Task: estimate the DFT-PBEsol result for VNb2CN2 [Amm2] (on the lattice of TaNb2CN2).
Answer: resistivity at 300 K 33.9 μΩ cm

Q: What does DFT-PBEsol give for HfPdNi2Ge2 [#99] ((001) biaxial strain, ε = +3%)?
A: The resistivity at 300 K is 62.0 μΩ cm.

Task: estimate the DFT-PBEsol result for MgSc3Cu2 [#123].
Answer: resistivity at 300 K 34.1 μΩ cm

Q: What does DFT-r2SCAN give for In2Pd3Zn [#123] (fixed Mg2Pd3Zn cell)?
A: The resistivity at 300 K is 8.1 μΩ cm.

Q: What does DFT-r2SCAN give for Zr2AuAl3 [#166]?
A: The resistivity at 300 K is 46.7 μΩ cm.

Task: estimate the DFT-r2SCAN result for BaSrZn2SiAl [P3m1].
Answer: resistivity at 300 K 60.6 μΩ cm

Task: estimate the DFT-PBEsol result for ScAgCuIn [#216].
Answer: resistivity at 300 K 17.7 μΩ cm

Q: What does DFT-PBEsol give for YPt3B [#99]?
A: The resistivity at 300 K is 9.9 μΩ cm.

Task: estimate the DFT-PBEsol result for ZrAu5Sb [#123].
Answer: resistivity at 300 K 26.8 μΩ cm

Task: estimate the DFT-r2SCAN result for NiAs-type TiAs (+4.5% shear, axes [11-20] and [1-100]).
Answer: resistivity at 300 K 34.6 μΩ cm

Q: What does DFT-r2SCAN give for C15 LuIr2?
A: The resistivity at 300 K is 74.2 μΩ cm.

Q: What does DFT-PBEsol give for MoN [#194]?
A: The resistivity at 300 K is 14.9 μΩ cm.

Q: What does DFT-PBEsol give for Ti2NbGe3 [P-6m2]?
A: The resistivity at 300 K is 27.5 μΩ cm.

Q: What does DFT-PBEsol give for Ti2TaCu6 [#191]?
A: The resistivity at 300 K is 17.9 μΩ cm.

Task: estimate the DFT-PBEsol result for V2Ta [#164].
Answer: resistivity at 300 K 35.8 μΩ cm

Task: estimate the DFT-PBEsol result for TiTaNb2 [#47] (fixed TiTaW2 cell).
Answer: resistivity at 300 K 24.0 μΩ cm

Task: estimate the DFT-PBEsol result for BaSrPdZn [R3m].
Answer: resistivity at 300 K 30.8 μΩ cm

Task: estimate the DFT-r2SCAN result for V2Al [#139].
Answer: resistivity at 300 K 28.3 μΩ cm

Task: estimate the DFT-r2SCAN result for Ta2WN3 [Cm].
Answer: resistivity at 300 K 37.8 μΩ cm

Task: estimate the DFT-PBEsol result for TaNi2Ga [#123].
Answer: resistivity at 300 K 12.8 μΩ cm

Task: estimate the DFT-PBEsol result for ScMoB2 [#38].
Answer: resistivity at 300 K 15.0 μΩ cm

Task: estimate the DFT-PBEsol result for VW2CN2 [#38] (fixed NbW2CN2 cell).
Answer: resistivity at 300 K 25.6 μΩ cm

Q: What does DFT-r2SCAN give for HfTiNS [#164]?
A: The resistivity at 300 K is 30.0 μΩ cm.

Q: What does DFT-PBEsol give for CaMg2Ni2 [#139]?
A: The resistivity at 300 K is 10.5 μΩ cm.

In the lab, unstrained ScPd2Sn (Fm-3m) shows a resistivity of 86.38 μΩ cm (polycrystal, 300 K, ac van der Pauw four-probe).
Q: What does DFT-r2SCAN give for full-Heusler ScPd2Sn (+1% strain applied along the [001] axis)?
A: The resistivity at 300 K is 47.8 μΩ cm.

Task: estimate the DFT-r2SCAN result for Hf2N [P-3m1].
Answer: resistivity at 300 K 42.0 μΩ cm

Task: estimate the DFT-PBEsol result for Sr2ZnSi3 [#8].
Answer: resistivity at 300 K 89.5 μΩ cm

Q: What does DFT-r2SCAN give for Ti2NiAl8 [#123]?
A: The resistivity at 300 K is 27.1 μΩ cm.

Task: estimate the DFT-PBEsol result for Mg4LaAl3 [P4/mmm].
Answer: resistivity at 300 K 14.0 μΩ cm

Q: What does DFT-PBEsol give for Y4In2O [#139] (remark: doubtful)?
A: The resistivity at 300 K is 104.2 μΩ cm.

Q: What does DFT-PBEsol give for ZnLaPtAu [#160] (fixed MgLaPtAu cell)?
A: The resistivity at 300 K is 20.2 μΩ cm.

Q: What does DFT-r2SCAN give for HfTaSi [Ima2]?
A: The resistivity at 300 K is 28.4 μΩ cm.